Calculated properties

| Formula | Space group | Case | Method | Remark | Volume [Å^3/atom] | lab value |
|---|---|---|---|---|---|---|
| In₄TeSeS₂ | Cm, monoclinic | - | PBEsol+D3(BJ) | - | 28 | - |
| AlAgSeS | P3m1, trigonal | - | rMS-RPBEl | - | 20 | - |
| SrAs₂O₆ | P-31m, trigonal | - | DFT-PBEsol | - | 13 | - |
| Cu₄Hg₂SiGeS₈ | Pm, monoclinic | - | HISS | - | 20 | - |
| ZrNbMoCu | F-43m | - | DFT-HSE06 | - | 17 | - |
| MoBr3 | R-3c | - | PBE0 | not the ground state | 27 | MoBr3 (Pmmn): volume = 28.53 Å³/atom (diffraction) |
| Be₃Hg₂ZnS₆ | P3m1, trigonal | - | PET-OMat-S (machine-learned potential) | - | 19 | - |
| Rb₂HfBrI₅ | I4mm, tetragonal | - | r2SCAN+SOC | - | 43 | - |
| cubic GaN | - | +3% (110) biaxial strain | DFT-r2SCAN | - | 12 | unstrained GaN (P63mc): volume = 11.52 Å³/atom (diffraction) |
| Sc₂AlHg | Fm-3m, cubic | - | DFT-HSE06 | - | 21 | - |
| TaAsSe | Pbcm, orthorhombic | - | DFT-HSE06 | - | 19 | - |
| AlB2-type ScB₂ | P6/mmm, hexagonal | uniaxial strain ε = +3% along [0001] | DFT-HSE06 | - | 10 | unstrained ScB2 (P6/mmm): volume = 10.08 Å³/atom (diffraction) |